DFT results

Formula  Symmetry  System  experiment  Method  Result
Sb2Te  Cmce  P = 6 GPa  -  GGA-PBEsol  unit-cell parameter a 4.338 Å; unit-cell parameter b 12.90 Å; lattice parameter c 11.26 Å; density 7.824 g/cm³; mean NN distance 2.856 Å
CePtSi2  Cmcm  (100) biaxial strain, ε = -0.5%  CePtSi2 (Cmcm): a = 4.288, b = 16.718, c = 4.238 Å (diffraction, on the paper's own axes)  GGA-PBE  unit-cell parameter a 4.292 Å; unit-cell parameter b 16.64 Å; lattice parameter c 4.224 Å; density 8.615 g/cm³; mean NN distance 2.594 Å; shortest Si–neighbor distance in the first coordination shell 2.403 Å
AlB7P8  Imm2  -  -  PBE+D3(BJ)  unit-cell parameter a 3.274 Å; unit-cell parameter b 27.70 Å; lattice parameter c 5.762 Å; density 2.228 g/cm³; mean NN distance 1.882 Å
NiCuCd3P10  R3m  -  -  GGA-PBE  unit-cell parameter a 7.467 Å; lattice parameter c 18.19 Å
Mo2NbReS8  P-6m2  (0001) biaxial strain, ε = -0.75%  -  PBE+D3(BJ)  unit-cell parameter a 3.177 Å; lattice parameter c 23.76 Å; density 5.815 g/cm³; mean NN distance 2.409 Å; shortest Mo–neighbor distance in the first coordination shell 2.403 Å; longest center-to-vertex distance in the Mo coordination polyhedron 2.409 Å
AuCl6Cs2Na  I4/mmm  (110) biaxial strain, ε = -1.2%  -  GGA-PBE  unit-cell parameter a 7.374 Å; lattice parameter c 11.77 Å; density 3.624 g/cm³; mean NN distance 2.690 Å; shortest Cl–neighbor distance in the first coordination shell 2.334 Å; longest center-to-vertex distance in the Cl coordination polyhedron 2.603 Å
CoAg  P63/mmc  no spin  -  GGA-PBE  unit-cell parameter a 2.702 Å; lattice parameter c 8.941 Å; density 9.795 g/cm³; mean NN distance 2.702 Å
Fe4PrSi2  Pnma  -  -  GGA-PBE  unit-cell parameter a 11.96 Å; unit-cell parameter b 4.061 Å; lattice parameter c 8.728 Å
Cd2O6SnTi  R3  (0001) biaxial strain, ε = -0.8%  -  r²SCAN  unit-cell parameter a 5.344 Å; lattice parameter c 15.09 Å; density 6.506 g/cm³; mean NN distance 2.023 Å; shortest O–neighbor distance in the first coordination shell 1.914 Å; longest center-to-vertex distance in the O coordination polyhedron 2.397 Å
Hf2O6Ti  I4/mmm  P = 4 GPa  -  GGA-PBEsol  unit-cell parameter a 3.483 Å; lattice parameter c 14.77 Å; density 9.282 g/cm³; mean NN distance 2.124 Å; shortest Ti–neighbor distance in the first coordination shell 2.105 Å; longest center-to-vertex distance in the Ti coordination polyhedron 2.105 Å
Cs2CuF6  Fm-3m  -  a = 8.873 Å (diffraction)  GGA-PBEsol  unit-cell parameter a 8.851 Å; density 4.248 g/cm³; mean NN distance 2.131 Å; shortest F–neighbor distance in the first coordination shell 1.840 Å; longest center-to-vertex distance in the F coordination polyhedron 1.840 Å
CoEr3GaS7  P63  -  a = 9.471 Å (powder XRD)  GGA-PBE  unit-cell parameter a 9.459 Å; lattice parameter c 6.148 Å
Ag2Mg  Cmcm  P = 12 GPa  -  GGA-PBEsol  unit-cell parameter a 8.507 Å; unit-cell parameter b 4.755 Å; lattice parameter c 4.597 Å; density 8.575 g/cm³; mean NN distance 2.727 Å; shortest Mg–neighbor distance in the first coordination shell 2.727 Å
C2In4Sn  R3m  (0001) biaxial strain, ε = +3%  -  rev-vdW-DF2  unit-cell parameter a 3.698 Å; lattice parameter c 40.24 Å; density 6.294 g/cm³; mean NN distance 2.529 Å; shortest Sn–neighbor distance in the first coordination shell 2.918 Å; longest center-to-vertex distance in the Sn coordination polyhedron 2.918 Å
MgO2Zn  Cmmm  (001) biaxial strain, ε = +0.8%  -  GGA-PBE  unit-cell parameter a 7.931 Å; unit-cell parameter b 7.953 Å; lattice parameter c 3.276 Å; density 3.911 g/cm³; mean NN distance 1.973 Å; shortest O–neighbor distance in the first coordination shell 1.962 Å
Se  Pmma  (010) biaxial strain, ε = -0.75%  unstrained Se (phase not stated): density 4.81 g/cm³ (printed as specific gravity)  GGA-PBEsol  unit-cell parameter a 7.829 Å; unit-cell parameter b 2.776 Å; lattice parameter c 4.008 Å; density 6.022 g/cm³; mean NN distance 2.651 Å; shortest Se–neighbor distance in the first coordination shell 2.651 Å
cubic LaO3Ti  -  -  a = 3.92 Å (diffraction)  GGA-PBE  unit-cell parameter a 3.955 Å; density 6.300 g/cm³; mean NN distance 2.141 Å
AlCuRu  Fmmm  +1.6% strain applied along the [001] axis  -  GGA-PBEsol  unit-cell parameter a 4.621 Å; unit-cell parameter b 7.597 Å; lattice parameter c 9.105 Å; density 7.963 g/cm³; mean NN distance 2.366 Å; shortest Ru–neighbor distance in the first coordination shell 2.349 Å
ErFeSi  Pnma  -  -  GGA-PBE  unit-cell parameter a 6.838 Å; unit-cell parameter b 4.189 Å; lattice parameter c 6.823 Å
GaAlAsSb  R3m  -2% biaxial strain in the (0001) plane  -  GGA-PBE  unit-cell parameter a 4.138 Å; lattice parameter c 20.96 Å; density 4.701 g/cm³; mean NN distance 2.528 Å; shortest Sb–neighbor distance in the first coordination shell 2.599 Å; longest center-to-vertex distance in the Sb coordination polyhedron 2.688 Å
GaInPSb  P3m1  P = 1.5 GPa  -  GGA-PBEsol  unit-cell parameter a 4.190 Å; lattice parameter c 6.909 Å; density 5.332 g/cm³; mean NN distance 2.464 Å
HfSnS2Se2  -  sheet, -1.5% uniaxial strain in its plane, at right angles to a shortest lattice vector  -  GGA-PBE  unit-cell parameter a 3.730 Å; unit-cell parameter b 6.508 Å; mean NN distance 2.590 Å; thickness excluding van der Waals radii 3.116 Å; shortest S–neighbor distance in the first coordination shell 2.514 Å; longest center-to-vertex distance in the S coordination polyhedron 2.757 Å
SnPt2S2Te3Se  -  sheet, -2.4% uniaxial strain along a shortest lattice vector  -  r²SCAN  unit-cell parameter a 6.438 Å; unit-cell parameter b 6.598 Å; mean NN distance 2.522 Å; thickness excluding van der Waals radii 3.252 Å; shortest S–neighbor distance in the first coordination shell 2.385 Å; longest center-to-vertex distance in the S coordination polyhedron 2.583 Å
AlLu4NbO10  Cc  (100) biaxial strain, ε = -1.2%  -  GGA-PBE  unit-cell parameter a 14.96 Å; unit-cell parameter b 6.771 Å; lattice parameter c 10.51 Å; density 7.134 g/cm³; mean NN distance 1.937 Å; shortest Nb–neighbor distance in the first coordination shell 1.832 Å